Relaxed structures from a DFT study of Ir on Nb's site in LiNbO3 (R3c)

They can include metastable forms and reference structures, such as a clean host or a free molecule. Learned potentials proposed many of the starting structures, and made any amorphous part.

A periodic cell (IrLi16Nb15O48, charge +1, net moment 3 μB), relaxed in HSE06 with forces of up to 0.10 eV/Å left:
80
Lattice="-5.1376 -8.8986 0 -10.2753 0 0 -5.1376 -2.9662 -9.2559" pbc="T T T"
Nb -10.271 -5.932 -8.551
Nb -17.971 -10.382 -8.545
Nb -12.842 -10.37 -8.545
Nb -15.416 -5.934 -8.544
O -14.471 -10.611 -7.666
O -17.357 -8.866 -7.659
O -12.207 -8.877 -7.652
O -14.411 -7.23 -7.661
O -9.266 -7.233 -7.664
O -11.907 -6.168 -7.67
O -6.764 -6.144 -7.663
O -9.657 -4.412 -7.661
O -11.86 -2.791 -7.656
O -9.351 -10.626 -7.609
O -14.799 -4.395 -7.597
O -6.682 -2.787 -7.6
Li -10.261 -8.881 -6.969
Li -12.82 -4.477 -6.971
Li -7.728 -4.461 -6.962
Li -15.409 -8.899 -6.942
Ir -5.141 -2.963 -6.341
Nb -12.845 -7.415 -6.228
Nb -7.703 -7.414 -6.229
Nb -10.279 -2.959 -6.229
O -10.912 -10.415 -5.382
O -16.043 -10.34 -5.358
O -13.852 -8.72 -5.356
O -8.725 -8.717 -5.353
O -13.465 -5.884 -5.356
O -8.314 -5.875 -5.358
O -11.312 -4.26 -5.354
O -6.082 -4.238 -5.378
O -13.855 -3.138 -5.368
O -11.213 -7.656 -5.344
O -16.354 -7.629 -5.347
O -8.649 -3.193 -5.342
Li -15.388 -5.931 -4.66
Li -10.262 -5.928 -4.66
Li -7.724 -1.496 -4.657
Li -7.704 -10.348 -4.643
Nb -15.409 -8.896 -3.911
Nb -10.259 -8.88 -3.906
Nb -12.833 -4.47 -3.904
Nb -7.725 -4.444 -3.906
O -11.906 -9.127 -3.056
O -6.706 -5.754 -3.051
O -12.22 -2.93 -3.051
O -6.773 -9.118 -3.039
O -14.778 -7.383 -3.027
O -9.641 -7.38 -3.009
O -11.849 -5.76 -3.007
O -9.345 -4.671 -3.019
O -4.205 -4.673 -3.05
O -7.076 -2.931 -3.042
O -9.278 -1.31 -3.032
O -4.136 -1.308 -3.043
Li -7.69 -7.426 -2.354
Li -5.133 -2.97 -2.355
Li -12.849 -7.429 -2.338
Li -10.271 -2.956 -2.349
Nb -10.275 -5.928 -1.572
Nb -5.144 -5.927 -1.604
Nb -7.703 -1.476 -1.604
Nb -2.568 -1.486 -1.603
O -13.477 -8.854 -0.723
O -8.324 -8.869 -0.707
O -11.284 -7.241 -0.699
O -6.148 -7.243 -0.719
O -13.802 -6.154 -0.693
O -8.648 -6.145 -0.684
O -10.907 -4.409 -0.699
O -5.776 -4.41 -0.732
O -8.713 -2.773 -0.705
O -3.573 -2.795 -0.73
O -11.211 -1.695 -0.71
O -6.077 -1.692 -0.721
Li -15.409 -8.89 -0.104
Li -7.698 -4.417 -0.014
Li -2.585 -4.45 -0.012
Li -5.122 -0.011 -0.018

A periodic cell (IrLi16Nb15O48, net moment 2 μB), relaxed in HSE06 with forces of up to 0.35 eV/Å left:
80
Lattice="-5.1376 -8.8986 0 -10.2753 0 0 -5.1376 -2.9662 -9.2559" pbc="T T T"
Nb -17.969 -10.37 -8.556
Nb -12.842 -10.363 -8.549
Nb -15.414 -5.944 -8.55
Nb -10.268 -5.934 -8.54
O -14.467 -10.608 -7.667
O -17.34 -8.854 -7.666
O -12.206 -8.871 -7.654
O -14.408 -7.252 -7.67
O -9.279 -7.246 -7.66
O -11.91 -6.156 -7.672
O -6.779 -6.152 -7.688
O -9.643 -4.417 -7.653
O -11.853 -2.784 -7.666
O -9.329 -10.593 -7.622
O -14.811 -4.438 -7.599
O -6.668 -2.767 -7.593
Li -15.41 -8.9 -6.951
Li -12.841 -4.456 -6.973
Li -10.269 -8.907 -6.931
Li -7.687 -4.46 -6.94
Ir -5.125 -2.96 -6.36
Nb -12.85 -7.406 -6.227
Nb -7.7 -7.414 -6.229
Nb -10.28 -2.959 -6.226
O -16.053 -10.336 -5.36
O -13.846 -8.722 -5.353
O -13.486 -5.879 -5.36
O -8.324 -5.885 -5.365
O -11.318 -4.26 -5.362
O -13.866 -3.15 -5.353
O -10.904 -10.341 -5.312
O -8.697 -8.711 -5.345
O -16.342 -7.62 -5.347
O -11.223 -7.62 -5.346
O -6.161 -4.233 -5.31
O -8.67 -3.172 -5.329
Li -7.718 -10.357 -4.653
Li -5.138 -5.897 -4.687
Li -7.694 -1.501 -4.657
Li -10.252 -5.928 -4.642
Nb -10.307 -8.956 -3.953
Nb -15.407 -8.893 -3.911
Nb -12.848 -4.461 -3.912
Nb -7.649 -4.438 -3.941
O -12.217 -2.929 -3.052
O -11.931 -9.119 -3.027
O -6.769 -9.114 -3.034
O -14.771 -7.382 -3.026
O -9.671 -7.404 -3.034
O -11.863 -5.753 -3.023
O -6.702 -5.773 -3.029
O -9.327 -4.693 -3.048
O -4.209 -4.668 -3.04
O -7.091 -2.934 -2.995
O -9.285 -1.31 -3.029
O -4.132 -1.308 -3.028
Li -7.726 -7.432 -2.371
Li -10.254 -2.991 -2.364
Li -12.836 -7.419 -2.329
Li -5.137 -2.966 -2.345
Nb -10.245 -5.939 -1.636
Nb -5.146 -5.932 -1.601
Nb -7.704 -1.474 -1.597
Nb -2.567 -1.485 -1.602
O -13.486 -8.855 -0.712
O -8.321 -8.874 -0.699
O -6.134 -7.252 -0.707
O -11.284 -7.23 -0.721
O -8.631 -6.162 -0.699
O -13.794 -6.145 -0.705
O -10.888 -4.424 -0.728
O -5.777 -4.415 -0.725
O -8.716 -2.772 -0.701
O -3.573 -2.798 -0.728
O -11.212 -1.696 -0.714
O -6.076 -1.689 -0.71
Li -15.401 -8.9 -0.064
Li -10.268 -8.892 -0.026
Li -12.833 -4.453 -0.023
Li -7.707 -4.425 -0.024

A periodic cell (IrLi16Nb15O48, charge -1, net moment 1 μB), relaxed in HSE06 with forces of up to 0.16 eV/Å left:
80
Lattice="-5.1376 -8.8986 0 -10.2753 0 0 -5.1376 -2.9662 -9.2559" pbc="T T T"
Nb -17.958 -10.369 -8.564
Nb -12.854 -10.368 -8.557
Nb -15.416 -5.946 -8.556
Nb -10.272 -5.93 -8.531
O -14.484 -10.596 -7.669
O -12.212 -8.864 -7.667
O -17.328 -8.843 -7.67
O -14.413 -7.251 -7.666
O -9.288 -7.251 -7.658
O -11.914 -6.14 -7.661
O -6.783 -6.148 -7.681
O -9.627 -4.42 -7.653
O -11.828 -2.79 -7.685
O -9.284 -10.585 -7.627
O -14.826 -4.435 -7.598
O -6.702 -2.763 -7.619
Li -15.412 -8.904 -6.965
Li -10.275 -8.939 -6.937
Li -12.862 -4.416 -6.941
Li -7.664 -4.447 -6.935
Ir -5.13 -2.945 -6.378
Nb -12.849 -7.412 -6.224
Nb -7.703 -7.42 -6.231
Nb -10.278 -2.963 -6.225
O -16.058 -10.335 -5.357
O -13.847 -8.736 -5.352
O -11.22 -7.628 -5.353
O -8.341 -5.902 -5.361
O -11.288 -4.272 -5.366
O -10.892 -10.34 -5.306
O -8.689 -8.725 -5.348
O -16.342 -7.618 -5.344
O -13.495 -5.911 -5.345
O -13.79 -3.206 -5.313
O -8.667 -3.162 -5.329
O -6.179 -4.249 -5.245
Li -7.737 -10.394 -4.691
Li -5.133 -5.889 -4.664
Li -7.682 -1.514 -4.666
Li -10.27 -5.928 -4.619
Nb -10.307 -8.969 -3.957
Nb -7.6 -4.452 -3.969
Nb -15.412 -8.895 -3.91
Nb -12.887 -4.392 -3.948
O -9.667 -7.413 -3.05
O -11.857 -5.73 -3.053
O -11.934 -9.117 -3.024
O -6.774 -9.107 -3.032
O -14.768 -7.388 -3.025
O -6.701 -5.792 -3.002
O -9.328 -4.697 -3.049
O -4.205 -4.674 -3.007
O -12.201 -2.914 -3.024
O -7.102 -2.929 -2.982
O -9.294 -1.312 -3.022
O -4.134 -1.317 -3.019
Li -12.814 -7.385 -2.351
Li -7.747 -7.421 -2.358
Li -10.245 -3.013 -2.373
Li -5.146 -2.97 -2.34
Nb -10.261 -5.913 -1.684
Nb -5.151 -5.935 -1.597
Nb -7.702 -1.475 -1.603
Nb -2.564 -1.487 -1.602
O -11.284 -7.22 -0.752
O -13.486 -8.858 -0.71
O -8.335 -8.869 -0.709
O -6.128 -7.258 -0.705
O -8.645 -6.164 -0.721
O -13.791 -6.142 -0.703
O -10.892 -4.407 -0.73
O -5.779 -4.415 -0.714
O -8.716 -2.77 -0.692
O -3.57 -2.795 -0.718
O -11.215 -1.679 -0.699
O -6.075 -1.692 -0.707
Li -15.402 -8.887 -0.037
Li -10.284 -8.867 -0.036
Li -12.82 -4.455 -0.028
Li -7.719 -4.45 -0.034

A periodic cell (IrLi16Nb15O48, charge -2), relaxed in HSE06 with forces of up to 0.18 eV/Å left:
80
Lattice="-5.1376 -8.8986 0 -10.2753 0 0 -5.1376 -2.9662 -9.2559" pbc="T T T"
Nb -17.957 -10.373 -8.572
Nb -12.867 -10.364 -8.565
Nb -15.405 -5.962 -8.566
Nb -10.274 -5.93 -8.527
O -14.51 -10.588 -7.675
O -17.33 -8.842 -7.666
O -12.207 -8.849 -7.677
O -14.407 -7.276 -7.667
O -9.297 -7.257 -7.654
O -6.787 -6.155 -7.682
O -11.915 -6.127 -7.66
O -9.618 -4.422 -7.655
O -11.83 -2.8 -7.68
O -9.27 -10.604 -7.638
O -14.828 -4.48 -7.616
O -6.743 -2.73 -7.633
Li -15.415 -8.907 -6.976
Li -10.288 -8.971 -6.926
Li -12.886 -4.406 -6.923
Li -7.639 -4.439 -6.94
Ir -5.14 -2.963 -6.407
Nb -12.852 -7.417 -6.228
Nb -7.697 -7.42 -6.237
Nb -10.274 -2.959 -6.23
O -16.064 -10.338 -5.352
O -11.219 -7.612 -5.355
O -8.343 -5.901 -5.363
O -11.263 -4.281 -5.364
O -10.869 -10.291 -5.265
O -13.842 -8.746 -5.349
O -8.678 -8.72 -5.344
O -16.336 -7.615 -5.343
O -13.495 -5.923 -5.344
O -13.757 -3.234 -5.261
O -8.66 -3.15 -5.339
O -6.195 -4.245 -5.244
Li -5.126 -5.878 -4.661
Li -7.663 -1.515 -4.676
Li -2.614 -1.499 -4.669
Li -10.274 -5.934 -4.605
Nb -10.329 -8.99 -3.976
Nb -7.598 -4.457 -3.98
Nb -12.892 -4.347 -3.974
Nb -15.412 -8.897 -3.907
O -9.662 -7.389 -3.056
O -11.844 -5.733 -3.054
O -9.324 -4.675 -3.056
O -11.947 -9.108 -3.005
O -6.771 -9.094 -3.028
O -14.76 -7.394 -3.022
O -6.695 -5.794 -3.005
O -4.202 -4.685 -3.001
O -12.184 -2.901 -3.004
O -7.096 -2.923 -2.985
O -9.301 -1.317 -3.019
O -4.127 -1.304 -2.998
Li -12.803 -7.366 -2.353
Li -10.25 -3.022 -2.354
Li -5.138 -2.97 -2.354
Li -7.768 -7.41 -2.35
Nb -10.277 -5.928 -1.723
Nb -5.147 -5.93 -1.602
Nb -7.697 -1.477 -1.609
Nb -2.567 -1.487 -1.599
O -11.289 -7.229 -0.752
O -13.492 -8.868 -0.703
O -8.343 -8.866 -0.709
O -6.127 -7.253 -0.71
O -8.65 -6.159 -0.741
O -13.791 -6.143 -0.699
O -10.895 -4.411 -0.742
O -5.78 -4.412 -0.713
O -8.712 -2.779 -0.698
O -3.569 -2.798 -0.712
O -11.216 -1.672 -0.699
O -6.074 -1.691 -0.704
Li -10.287 -8.856 -0.036
Li -5.14 -8.895 0.001
Li -12.804 -4.458 -0.033
Li -7.729 -4.471 -0.038

A periodic cell (IrLi16Nb15O48, charge -3, net moment 1 μB), relaxed in HSE06 with forces of up to 0.14 eV/Å left:
80
Lattice="-5.1376 -8.8986 0 -10.2753 0 0 -5.1376 -2.9662 -9.2559" pbc="T T T"
Nb -17.958 -10.366 -8.568
Nb -12.859 -10.403 -8.61
Nb -15.406 -5.955 -8.565
Nb -10.258 -5.974 -8.582
O -14.518 -10.574 -7.657
O -17.321 -8.845 -7.66
O -14.423 -7.27 -7.664
O -9.286 -7.274 -7.651
O -6.79 -6.152 -7.683
O -11.845 -2.799 -7.678
O -9.276 -10.596 -7.639
O -12.248 -8.862 -7.634
O -11.922 -6.12 -7.641
O -14.819 -4.479 -7.613
O -9.659 -4.432 -7.613
O -6.744 -2.749 -7.637
Li -15.399 -8.91 -6.972
Li -7.663 -4.447 -6.959
Li -10.31 -8.978 -6.942
Li -12.871 -4.412 -6.933
Ir -5.142 -2.964 -6.407
Nb -12.808 -7.405 -6.277
Nb -10.231 -2.969 -6.279
Nb -7.707 -7.421 -6.234
O -11.2 -7.609 -5.351
O -8.349 -5.901 -5.363
O -16.061 -10.335 -5.338
O -10.877 -10.289 -5.267
O -13.849 -8.693 -5.308
O -8.671 -8.73 -5.337
O -16.346 -7.605 -5.345
O -13.495 -5.914 -5.328
O -11.263 -4.23 -5.316
O -13.764 -3.224 -5.263
O -8.637 -3.148 -5.338
O -6.185 -4.257 -5.243
Li -12.804 -10.392 -4.694
Li -15.394 -5.898 -4.669
Li -12.87 -1.514 -4.682
Li -10.276 -5.914 -4.609
Nb -10.331 -8.988 -3.974
Nb -15.396 -8.937 -3.961
Nb -12.889 -4.384 -4.026
Nb -7.595 -4.45 -3.976
O -9.655 -7.392 -3.053
O -9.326 -4.671 -3.058
O -11.95 -9.104 -3.004
O -6.775 -9.091 -3.012
O -14.802 -7.407 -2.982
O -6.71 -5.793 -3.004
O -11.84 -5.749 -3.049
O -4.21 -4.67 -2.978
O -12.224 -2.921 -2.965
O -7.083 -2.924 -2.981
O -9.292 -1.334 -3.019
O -4.142 -1.301 -2.995
Li -12.821 -7.376 -2.369
Li -7.754 -7.418 -2.351
Li -10.27 -3.031 -2.374
Li -5.121 -2.973 -2.344
Nb -10.283 -5.931 -1.722
Nb -5.108 -5.936 -1.653
Nb -2.522 -1.478 -1.653
Nb -7.708 -1.479 -1.607
O -13.502 -8.87 -0.701
O -8.35 -8.855 -0.697
O -11.284 -7.238 -0.746
O -6.136 -7.205 -0.663
O -13.772 -6.144 -0.699
O -8.66 -6.146 -0.742
O -10.902 -4.412 -0.742
O -5.78 -4.408 -0.693
O -8.706 -2.79 -0.693
O -3.58 -2.742 -0.666
O -11.197 -1.669 -0.697
O -6.087 -1.68 -0.704
Li -10.276 -8.875 -0.04
Li -5.147 -8.871 -0.009
Li -7.71 -4.488 -0.039
Li -12.81 -4.434 -0.048

A periodic cell (IrLi16Nb15O48, charge +4), relaxed in DD-RSH-CAM with forces of up to 0.24 eV/Å left:
80
Lattice="-5.1376 -8.8986 0 -10.2753 0 0 -5.1376 -2.9662 -9.2559" pbc="T T T"
Li -7.827 -7.434 -9.236
Li -12.811 -7.289 -9.232
Li -10.167 -3.065 -9.25
Nb -17.846 -10.383 -8.623
Nb -12.875 -10.298 -8.585
Nb -15.457 -5.972 -8.56
Nb -10.275 -5.929 -8.559
O -9.232 -7.185 -7.653
O -11.885 -6.216 -7.656
O -9.715 -4.402 -7.654
O -14.415 -10.668 -7.642
O -9.373 -10.735 -7.557
O -17.435 -8.89 -7.639
O -12.203 -8.908 -7.591
O -14.392 -7.158 -7.637
O -6.738 -6.126 -7.595
O -14.847 -4.327 -7.594
O -11.896 -2.773 -7.582
O -6.609 -2.769 -7.552
Li -10.257 -8.723 -6.984
Li -12.729 -4.544 -6.998
Li -7.849 -4.502 -6.99
Li -15.406 -8.893 -6.848
Ir -5.137 -2.942 -6.419
Nb -12.844 -7.407 -6.202
Nb -7.714 -7.413 -6.205
Nb -10.277 -2.969 -6.205
O -10.915 -10.523 -5.473
O -5.952 -4.197 -5.518
O -13.954 -3.093 -5.456
O -8.79 -8.698 -5.353
O -15.992 -10.346 -5.343
O -13.873 -8.676 -5.344
O -16.383 -7.675 -5.338
O -11.218 -7.674 -5.305
O -8.288 -5.868 -5.312
O -13.418 -5.846 -5.341
O -11.328 -4.247 -5.312
O -8.633 -3.262 -5.34
Li -10.278 -5.927 -4.868
Li -7.657 -10.249 -4.557
Li -15.32 -6.036 -4.554
Li -7.84 -1.506 -4.547
Nb -15.411 -8.898 -3.904
Nb -10.23 -8.779 -3.833
Nb -12.77 -4.537 -3.833
Nb -7.824 -4.47 -3.832
O -11.865 -9.141 -3.056
O -4.196 -4.693 -3.079
O -7.091 -2.933 -3.094
O -4.121 -1.29 -3.086
O -6.758 -9.158 -3.032
O -14.823 -7.372 -3.025
O -6.713 -5.715 -3.043
O -12.249 -2.952 -3.046
O -9.244 -1.278 -3.029
O -9.608 -7.345 -2.911
O -11.838 -5.796 -2.905
O -9.387 -4.642 -2.91
Li -12.927 -7.49 -2.38
Li -7.605 -7.467 -2.357
Li -5.136 -2.966 -2.389
Li -10.288 -2.848 -2.35
Nb -5.143 -5.912 -1.589
Nb -7.687 -1.488 -1.593
Nb -2.586 -1.498 -1.595
Nb -10.266 -5.9 -1.532
O -8.282 -8.875 -0.688
O -13.443 -8.849 -0.728
O -6.156 -7.228 -0.708
O -13.826 -6.193 -0.666
O -5.755 -4.411 -0.716
O -3.59 -2.78 -0.721
O -8.721 -2.737 -0.691
O -11.223 -1.726 -0.713
O -6.078 -1.718 -0.714
O -11.235 -7.25 -0.617
O -8.655 -6.118 -0.607
O -10.916 -4.432 -0.61
Li -15.403 -8.909 -0.406

A periodic cell (IrLi16Nb15O48, charge +4), relaxed in DD-RSH-CAM with forces of up to 0.25 eV/Å left:
80
Lattice="-5.1376 -8.8986 0 -10.2753 0 0 -5.1376 -2.9662 -9.2559" pbc="T T T"
Li -12.829 -7.258 -9.252
Li -10.143 -3.091 -9.253
Li -7.781 -7.399 -9.182
Nb -17.764 -10.376 -8.693
Nb -12.966 -10.205 -8.696
Nb -10.285 -5.945 -8.557
Nb -15.406 -5.894 -8.491
O -14.434 -10.651 -7.663
O -11.887 -6.244 -7.662
O -9.745 -4.403 -7.654
O -17.428 -8.88 -7.65
O -12.208 -8.946 -7.597
O -14.387 -7.189 -7.634
O -9.233 -7.171 -7.632
O -6.734 -6.153 -7.623
O -11.914 -2.759 -7.583
O -9.43 -10.558 -7.51
O -14.782 -4.37 -7.541
O -6.797 -2.943 -7.513
Li -10.291 -8.706 -6.98
Li -7.933 -4.611 -6.999
Li -12.75 -4.542 -7.017
Li -15.405 -8.875 -6.877
Ir -5.178 -2.968 -6.377
Nb -12.852 -7.432 -6.203
Nb -7.694 -7.442 -6.21
Nb -10.277 -2.959 -6.204
O -10.954 -10.542 -5.359
O -8.635 -3.248 -5.351
O -15.999 -10.346 -5.331
O -13.86 -8.709 -5.328
O -8.761 -8.694 -5.337
O -16.356 -7.675 -5.34
O -11.203 -7.701 -5.326
O -13.398 -5.89 -5.322
O -8.256 -5.857 -5.344
O -5.979 -4.281 -5.305
O -11.333 -4.247 -5.325
O -13.826 -3.026 -5.292
Li -10.246 -5.937 -5.005
Li -15.304 -6.03 -4.593
Li -7.69 -10.268 -4.536
Li -7.821 -1.513 -4.526
Nb -15.414 -8.901 -3.913
Nb -10.229 -8.784 -3.833
Nb -12.778 -4.516 -3.848
Nb -7.784 -4.468 -3.844
O -4.197 -4.681 -3.1
O -4.109 -1.285 -3.065
O -6.743 -9.155 -3.014
O -11.869 -9.132 -3.03
O -14.828 -7.376 -3.007
O -6.734 -5.719 -3.001
O -9.394 -4.641 -2.955
O -12.235 -2.97 -3.005
O -7.123 -2.931 -3.044
O -9.259 -1.257 -2.984
O -9.597 -7.354 -2.94
O -11.86 -5.815 -2.9
Li -12.922 -7.502 -2.446
Li -7.628 -7.465 -2.403
Li -5.131 -2.966 -2.36
Li -10.28 -2.832 -2.289
Nb -5.136 -5.922 -1.583
Nb -10.312 -5.815 -1.625
Nb -7.673 -1.486 -1.593
Nb -2.587 -1.505 -1.59
Li -15.384 -8.931 -0.738
O -8.277 -8.86 -0.694
O -13.433 -8.828 -0.718
O -6.138 -7.24 -0.683
O -13.814 -6.184 -0.669
O -8.647 -6.065 -0.66
O -5.748 -4.412 -0.72
O -3.585 -2.777 -0.704
O -8.723 -2.721 -0.677
O -11.221 -1.722 -0.702
O -6.068 -1.719 -0.712
O -11.183 -7.247 -0.631
O -10.898 -4.417 -0.639

A periodic cell (IrLi16Nb15O48, charge +2, net moment 2 μB), relaxed in DD-RSH-CAM with forces of up to 0.16 eV/Å left:
80
Lattice="-5.1376 -8.8986 0 -10.2753 0 0 -5.1376 -2.9662 -9.2559" pbc="T T T"
Li -7.747 -7.416 -9.254
Nb -12.861 -10.366 -8.562
Nb -10.268 -5.939 -8.566
Nb -17.976 -10.382 -8.539
Nb -15.414 -5.93 -8.533
O -14.462 -10.64 -7.662
O -9.24 -7.201 -7.665
O -11.886 -6.226 -7.679
O -9.706 -4.411 -7.665
O -6.694 -2.829 -7.67
O -9.372 -10.624 -7.643
O -17.395 -8.872 -7.644
O -12.222 -8.92 -7.62
O -14.397 -7.197 -7.644
O -6.741 -6.143 -7.639
O -14.785 -4.379 -7.607
O -11.892 -2.777 -7.614
Li -10.239 -8.832 -6.997
Li -12.764 -4.558 -7.042
Li -7.803 -4.472 -7.024
Li -15.413 -8.898 -6.922
Ir -5.196 -2.948 -6.437
Nb -12.844 -7.424 -6.224
Nb -7.697 -7.408 -6.224
Nb -10.28 -2.953 -6.23
O -10.925 -10.47 -5.444
O -13.418 -5.874 -5.358
O -8.28 -5.858 -5.351
O -6.035 -4.198 -5.413
O -16.011 -10.344 -5.35
O -13.86 -8.699 -5.347
O -8.752 -8.677 -5.347
O -16.367 -7.658 -5.344
O -11.216 -7.682 -5.331
O -11.343 -4.235 -5.347
O -8.656 -3.232 -5.348
O -13.864 -3.04 -5.338
Li -10.258 -5.926 -4.709
Li -7.669 -10.276 -4.608
Li -15.36 -5.977 -4.636
Li -7.774 -1.504 -4.594
Nb -15.405 -8.895 -3.908
Nb -10.241 -8.819 -3.871
Nb -12.783 -4.519 -3.866
Nb -7.782 -4.45 -3.868
O -11.876 -9.14 -3.054
O -6.7 -5.72 -3.064
O -4.192 -4.677 -3.093
O -7.106 -2.93 -3.052
O -4.127 -1.304 -3.094
O -6.761 -9.144 -3.048
O -14.797 -7.376 -3.033
O -9.628 -7.369 -2.969
O -11.826 -5.789 -2.966
O -9.363 -4.672 -2.985
O -12.235 -2.958 -3.038
O -9.26 -1.286 -3.028
Li -7.65 -7.437 -2.353
Li -5.14 -2.965 -2.368
Li -12.874 -7.46 -2.324
Li -10.276 -2.919 -2.329
Nb -5.143 -5.921 -1.608
Nb -7.697 -1.481 -1.596
Nb -2.571 -1.494 -1.607
Nb -10.284 -5.927 -1.52
O -8.31 -8.877 -0.722
O -13.448 -8.848 -0.734
O -11.277 -7.232 -0.656
O -6.164 -7.212 -0.743
O -13.814 -6.167 -0.698
O -8.652 -6.149 -0.657
O -10.895 -4.417 -0.658
O -5.75 -4.407 -0.737
O -3.586 -2.778 -0.732
O -8.72 -2.749 -0.697
O -11.226 -1.724 -0.721
O -6.085 -1.712 -0.718
Li -15.411 -8.89 -0.19
Li -7.686 -4.399 -0.007
Li -5.113 -0.039 -0.008

A periodic cell (IrLi16Nb15O48, charge +1, net moment 3 μB), relaxed in DD-RSH-CAM with forces of up to 0.13 eV/Å left:
80
Lattice="-5.1376 -8.8986 0 -10.2753 0 0 -5.1376 -2.9662 -9.2559" pbc="T T T"
Nb -10.272 -5.932 -8.552
Nb -17.978 -10.385 -8.539
Nb -12.836 -10.374 -8.538
Nb -15.416 -5.927 -8.538
O -14.452 -10.629 -7.66
O -17.382 -8.873 -7.655
O -12.228 -8.879 -7.651
O -14.404 -7.205 -7.656
O -9.259 -7.212 -7.662
O -11.892 -6.184 -7.668
O -6.751 -6.162 -7.661
O -9.679 -4.416 -7.659
O -11.851 -2.771 -7.655
O -9.343 -10.64 -7.613
O -14.816 -4.394 -7.601
O -6.672 -2.774 -7.603
Li -10.261 -8.878 -6.98
Li -12.819 -4.478 -6.982
Li -7.73 -4.461 -6.972
Li -15.409 -8.899 -6.948
Ir -5.142 -2.962 -6.337
Nb -12.844 -7.416 -6.229
Nb -7.704 -7.414 -6.23
Nb -10.28 -2.96 -6.229
O -10.902 -10.424 -5.396
O -16.02 -10.345 -5.356
O -13.86 -8.697 -5.354
O -13.439 -5.887 -5.351
O -8.293 -5.878 -5.355
O -11.323 -4.239 -5.352
O -6.081 -4.225 -5.393
O -13.873 -3.143 -5.384
O -8.735 -8.693 -5.349
O -11.226 -7.675 -5.342
O -16.369 -7.648 -5.345
O -8.666 -3.214 -5.339
Li -15.383 -5.934 -4.667
Li -10.262 -5.928 -4.665
Li -7.731 -1.498 -4.664
Li -7.703 -10.342 -4.65
Nb -15.409 -8.896 -3.911
Nb -10.256 -8.873 -3.9
Nb -12.826 -4.478 -3.897
Nb -7.732 -4.445 -3.901
O -11.889 -9.144 -3.057
O -6.699 -5.731 -3.052
O -12.243 -2.936 -3.052
O -6.759 -9.133 -3.036
O -14.799 -7.387 -3.025
O -9.66 -7.381 -3.001
O -11.838 -5.744 -3
O -9.333 -4.687 -3.011
O -4.188 -4.689 -3.05
O -7.099 -2.937 -3.043
O -9.271 -1.29 -3.03
O -4.13 -1.286 -3.045
Li -7.688 -7.425 -2.358
Li -10.273 -2.954 -2.353
Li -5.132 -2.97 -2.364
Li -12.85 -7.431 -2.342
Nb -10.274 -5.928 -1.556
Nb -5.144 -5.927 -1.603
Nb -7.703 -1.478 -1.603
Nb -2.568 -1.485 -1.602
O -13.456 -8.857 -0.723
O -8.304 -8.874 -0.704
O -11.294 -7.219 -0.691
O -6.155 -7.223 -0.72
O -13.816 -6.169 -0.693
O -8.66 -6.166 -0.677
O -10.884 -4.411 -0.691
O -5.754 -4.414 -0.731
O -8.719 -2.753 -0.702
O -3.58 -2.774 -0.728
O -11.224 -1.712 -0.711
O -6.09 -1.708 -0.72
Li -15.41 -8.89 -0.117
Li -7.698 -4.417 -0.018
Li -2.586 -4.45 -0.016
Li -5.121 -0.011 -0.022

A periodic cell (IrLi16Nb15O48, net moment 2 μB), relaxed in DD-RSH-CAM with forces of up to 0.16 eV/Å left:
80
Lattice="-5.1376 -8.8986 0 -10.2753 0 0 -5.1376 -2.9662 -9.2559" pbc="T T T"
Nb -17.97 -10.37 -8.554
Nb -15.417 -5.94 -8.554
Nb -12.838 -10.361 -8.543
Nb -10.265 -5.933 -8.536
O -14.449 -10.629 -7.66
O -17.363 -8.862 -7.666
O -12.236 -8.864 -7.655
O -14.403 -7.22 -7.666
O -9.271 -7.227 -7.656
O -11.899 -6.17 -7.669
O -6.764 -6.178 -7.689
O -11.846 -2.765 -7.665
O -9.328 -10.599 -7.63
O -14.829 -4.424 -7.616
O -9.668 -4.419 -7.646
O -6.664 -2.753 -7.601
Li -15.41 -8.892 -6.95
Li -12.846 -4.46 -6.982
Li -10.277 -8.914 -6.916
Li -7.678 -4.463 -6.918
Ir -5.129 -2.948 -6.373
Nb -12.849 -7.397 -6.225
Nb -7.704 -7.418 -6.225
Nb -10.285 -2.959 -6.223
O -16.03 -10.333 -5.361
O -13.858 -8.693 -5.353
O -13.47 -5.867 -5.358
O -8.306 -5.893 -5.367
O -11.345 -4.236 -5.359
O -13.917 -3.141 -5.382
O -10.902 -10.324 -5.324
O -8.706 -8.702 -5.343
O -16.357 -7.639 -5.343
O -11.241 -7.627 -5.344
O -6.184 -4.218 -5.329
O -8.697 -3.186 -5.317
Li -5.148 -5.877 -4.699
Li -7.678 -1.5 -4.668
Li -7.711 -10.344 -4.641
Li -10.235 -5.937 -4.627
Nb -10.308 -8.968 -3.952
Nb -15.404 -8.891 -3.911
Nb -12.833 -4.488 -3.899
Nb -7.635 -4.431 -3.944
O -9.309 -4.719 -3.055
O -12.247 -2.938 -3.062
O -11.917 -9.14 -3.021
O -6.757 -9.133 -3.033
O -14.793 -7.387 -3.021
O -9.691 -7.409 -3.037
O -11.857 -5.75 -3.019
O -6.683 -5.749 -3.026
O -4.193 -4.684 -3.039
O -7.106 -2.931 -2.994
O -9.273 -1.29 -3.031
O -4.122 -1.298 -3.027
Li -7.723 -7.433 -2.382
Li -10.246 -2.999 -2.366
Li -12.834 -7.433 -2.316
Li -5.133 -2.969 -2.346
Nb -10.229 -5.949 -1.63
Nb -5.148 -5.934 -1.602
Nb -7.701 -1.474 -1.595
Nb -2.571 -1.487 -1.603
O -13.468 -8.856 -0.712
O -8.299 -8.88 -0.695
O -11.285 -7.209 -0.721
O -6.141 -7.234 -0.705
O -13.803 -6.163 -0.707
O -8.635 -6.187 -0.701
O -10.854 -4.428 -0.737
O -5.75 -4.417 -0.721
O -8.719 -2.757 -0.699
O -3.581 -2.778 -0.721
O -11.224 -1.722 -0.722
O -6.089 -1.709 -0.704
Li -15.403 -8.9 -0.08
Li -10.269 -8.893 -0.024
Li -12.825 -4.454 -0.021
Li -7.704 -4.423 -0.019
